DFT results

According to DFT-PBEsol, copper cobalt tin sulfide (Fmm2) has an average volume per atom of 18.6 A^3/atom. Measurements on Cu2CoSnS4 (I-42m) find a volume of 19.63 Å³/atom (diffraction).
According to revPBE, cubic perovskite lead metastannate has an average volume per atom of 14.3 A^3/atom. As measured, PbSnO3 (Fd-3m) has a volume of 15.39 Å³/atom (diffraction).